Simulation summary

Compound; Space group; Case; experiment; Method; Result
LiPtZn3; Cmcm; (130) surface; -; r²SCAN; WF 3.37 eV
FePt2; I4/mmm, #139; -; -; r²SCAN; "modulus of elasticity in shear 85 GPa; modulus of elasticity 228 GPa"
Mg9Si5; P6_3/m, #176; (10-13) surface plane; -; r²SCAN; surface energy per unit area 0.92 J/m²
boron carbide (B4C); Cm, #8; -; -; r²SCAN; volume 7.2 Å³ per atom
KRhCd3; Cmmm, #65; -; -; r²SCAN; volume 26.5 Å³ per atom
FeCo3B4; Pm; double counting: fixed, bands: r2scan, kelvin: 600; -; r²SCAN+DMFT at 600 K with a fixed double counting, paramagnetic; DMFT-calculated electronic gap of the paramagnet 0.0 eV
CdI2-type silicon disulfide; -; -; -; r²SCAN+rVV10; compression modulus 46 GPa
Mn4Co3; R-3, #148; -; -; r²SCAN; compression modulus 170 GPa
Ti2ON; P4/mmm, #123; -; -; r²SCAN+DMFT at 600 K; relative DMFT spectral weight of the magnetic ions at the poorer gap edge (taken as 0 for no gap or a gap set by a wide band) 0.00 %
Zr2Ru5Si3; R-3m, #166; -; -; r²SCAN; volume 14.2 Å³ per atom
Cu; Fm-3m; no spin; Cu (Fm-3m): volume = 11.81 Å³/atom (diffraction); r²SCAN; volume 11.4 Å³ per atom
Ti4ZnGa5; P4/m, #83; -; -; r²SCAN; formation enthalpy -0.48 eV/atom
chalcopyrite copper gallium diselenide; -; -; volume = 21.76 Å³/atom (293 K, diffraction); r²SCAN; volume 21.8 Å³ per atom
MnOs3; P6_3/mmc, #194; -; -; r²SCAN; formation enthalpy 0.04 eV/atom
Ni15Cu4Ga; P4/mmm, #123; -; -; r²SCAN; "density ρ 9.28 g/cm3; energy above the convex hull of competing phases 47 meV atom⁻¹; cohesive energy 4.42 eV/atom; DOS(EF) 0.76 per eV per atom"
LiPt7; Fm-3m; -; -; r²SCAN; net magnetic moment μ 0.00 μ_B/atom
Cu2CoSiO5; C2/c; -; -; r²SCAN+U; "largest atomic magnetic moment 2.59 Bohr magnetons; magnetic polarization J 0.00 T; energetic preference for ferromagnetism over the lowest-lying alternative ordering -22 meV per magnetic atom"
WAl6Ge; P312, #149; -; -; r²SCAN; net magnetic moment μ 0.00 μ_B/atom
NiSc3AlS7; P6_3, #173; -; -; HSE06; calculated E_gap 2.84 eV
ZrNiZn4; Cmcm, #63; -; -; r²SCAN; "modulus of elasticity in shear 38 GPa; modulus of elasticity 103 GPa"
AgBSe2; I-42d, #122; -; -; HSE06+D3; volume 18.3 Å³ per atom
tetradymite-type Sb2Te2Se; R-3m, #166; -; -; r²SCAN+rVV10; net magnetic moment μ 0.00 μ_B/atom
perovskite-type CdVO3; -; -; -; r²SCAN; formation enthalpy -2.08 eV/atom
Ca3Si2As4; P2_1/c, #14; -; -; HSE06; calculated E_gap 1.43 eV